First-principles data

compound	space group	case	functional	remark	result	observed
Y2ZrIr3	P4/mmm	-	BLYP	-	density of states within about 0.2 eV of the Fermi level 0.501 states/eV per atom	-
WRu4	I4/m	-	DFT-r2SCAN	-	density 13.93 g/cm³; mean distance to the nearest neighbour 2.654 Å; lattice constant a 6.062 Å; lattice constant c 3.817 Å; mean distance from the Ru site to its 12 nearest neighbours 2.704 Å	-
K2CdCl2Br2	I4/mmm	-	PET-OMat-S (machine-learned potential)	-	shear modulus (Hill average) 7.03 GPa; Young's modulus (Hill average) 18.65 GPa; elastic constant C11 34.68 GPa; elastic constant C12 8.44 GPa; elastic constant C13 11.51 GPa; elastic constant C33 29.66 GPa	-
Ta2Ag9Ni	P4/mmm	-	EAM (force field)	without LO-TO splitting	highest zone-center phonon frequency 189 cm-1	-
GeS2	P4_2/nmc	under 1 GPa	HSE06+D3	-	volume 21.9 Å³/atom	GeS2 (I-42d) at ambient pressure: volume 22.88 Å³/atom (diffraction)
C8H8OSe2	P-1	under 1 GPa	BEEF-vdW	-	hole mass (harmonic mean over directions) 2.264 m_e	-
Hf6ScGaN	P3m1	-	vdW-DF-C09	-	calculated band gap 0.00 eV	-
RbMnS2	I-4m2	on the lattice of RbMnSe2	DFT-HSE06	-	density of states within about 0.2 eV of the Fermi level 0.311 states/eV per atom; spin polarisation near the Fermi level 100 %; largest spin moment on one atom 4.095 μB	-
Au3SbO6	Cmmm	-	DFT-r2SCAN	-	density of states within about 0.2 eV of the Fermi level 0.340 states/eV per atom	-
Pb7SSe4Te2	R-3m	-0.8% uniaxial strain along [11-20]	PET-OMat-S (machine-learned potential)	-	energy relative to the unstrained cell 0.281 meV/atom; uniaxial stress, positive in tension -0.348 GPa	-
Hg2GaAlCl4	Cm	-	DFT-r2SCAN	-	hole mass (harmonic mean over directions) 0.234 m_e; shear modulus (Hill average) 4.25 GPa; Young's modulus (Hill average) 11.30 GPa; Poisson's ratio (Hill average) 0.329; longitudinal speed of sound in a polycrystal 1.923 km/s	-
NiMo	Pm-3m	-	EAM (force field)	-	volume 13.7 Å³/atom	-
CrAlF6	P4/mmm	P4/mmm order with 67% unlike pairs	HLE17	-	largest spin moment on one atom 2.892 μB	-
CTe2	Pbcn	(001) in-plane biaxial strain of -0.8%	HSE06+D3	-	calculated smallest direct gap 1.529 eV; hole mass (harmonic mean over directions) 0.470 m_e; energy relative to the unstrained cell 0.115 meV/atom; mean in-plane stress, positive in tension -0.061 GPa	-
V2IrNi2Si4	P3m1	-1% axial strain in the [0001] direction	DFT-PBEsol	-	calculated band gap 0.00 eV	-
NbWGe2Si2	C2/m	under 5 GPa	DFT-r2SCAN	-	density of states within about 0.2 eV of the Fermi level 0.237 states/eV per atom	-
Co4CuSe8	F-43m	+2.4% axial strain in the [001] direction	PET-OMat-S (machine-learned potential)	-	volume 19.1 Å³/atom	-
Ti2AlN	P63/mmc	-	HSEsol	-	density of states within about 0.2 eV of the Fermi level 0.352 states/eV per atom	-
Sr2Cu2Cr2TeS5	Pm	lattice fixed to that of Ba2Cu2Cr2TeS5	mBJ	-	largest spin moment on one atom 2.821 μB	-
TlNbF8	Amm2	-	WC	doubtful	hole mass (harmonic mean over directions) 0.903 m_e	-
La6UO12	R-3	(0001) in-plane biaxial strain of +0.5%	r2SCAN+SOC	doubtful	hole mass (harmonic mean over directions) 4.822 m_e	-
AlCuS2	R-3m	-	DFT-PBEsol	-	formation energy -0.73 eV/atom	-
Cs3PbSb3	Cm	-	DFT-r2SCAN	-	calculated band gap 0.00 eV	-
CrRu3	Pm-3m	lattice fixed to that of CrCo3	DFT-PBEsol	-	mean distance to the nearest neighbour 2.426 Å; mean distance from the Ru site to its 12 nearest neighbours 2.426 Å	-